Simulation summary

At the PBEsol level, the In$_\text{Ga}$ defect in Ga$_{2}$SiS in I$\bar{4}$2d (1 in 20) shows a calculated width of the largest electronic gap close to E$_{F}$ of 1.281 eV and a calculated HOMO-LUMO gap of 1.281 eV.
At the DD-RSH-CAM level, Ge substituting for As in AuAsS4 in P-1 (16.7% Ge) shows a calculated width of the largest electronic gap close to E$_{F}$ of 1.299 eV.
According to DD-RSH-CAM, BeCd$_{4}$Te$_{5}$ in I$\bar{4}$ has a calculated width of the largest electronic gap close to E$_{F}$ of 2.201 eV and a calculated HOMO-LUMO gap of 2.201 eV.
At the HSE06 level, Ca3ZnMnO6 in R-3c (remark: not the ground state) shows a calculated width of the largest electronic gap close to E$_{F}$ of 4.215 eV, a calculated HOMO-LUMO gap of 4.215 eV and a maximum local spin moment of 2.740 μB. In the lab, Ca3ZnMnO6 (R-3c) shows an ordered moment of 2.43 μB (for Mn, neutron powder diffraction).
At the rVV10 level, Sn4PtS10 in P-3m1 shows a calculated width of the largest electronic gap close to E$_{F}$ of 0.549 eV and a calculated HOMO-LUMO gap of 0.549 eV.
At the B3LYP level, WMoS$_{2}$Se$_{2}$ in P$\bar{6}$m2 shows a calculated width of the largest electronic gap close to E$_{F}$ of 1.463 eV and a calculated HOMO-LUMO gap of 1.463 eV. As measured, WMoS2Se2 (alloy, P63/mmc) has an optical gap of 1.74 eV (nanostructure, UV-Vis absorbance).
According to evGW@r2SCAN, the Ge$_\text{Al}$ defect in MnAlF$_{5}$ in Cmcm (1 in 6) (remark: doubtful: the run may have ended in a false, metastable or unconverged electronic or spin state) has a calculated width of the largest electronic gap close to E$_{F}$ of 4.464 eV and a calculated HOMO-LUMO gap of 4.464 eV.
At the HSE06 level, the Sn$_\text{Sb}$ defect in LiTl$_{2}$SbCl$_{6}$ in C2/m (1 in 4) shows a calculated width of the largest electronic gap close to E$_{F}$ of 1.808 eV, a calculated HOMO-LUMO gap of 0.907 eV, a net magnetic moment of the simulation cell (spin only) of 1 μB and a maximum local spin moment of 0.309 μB.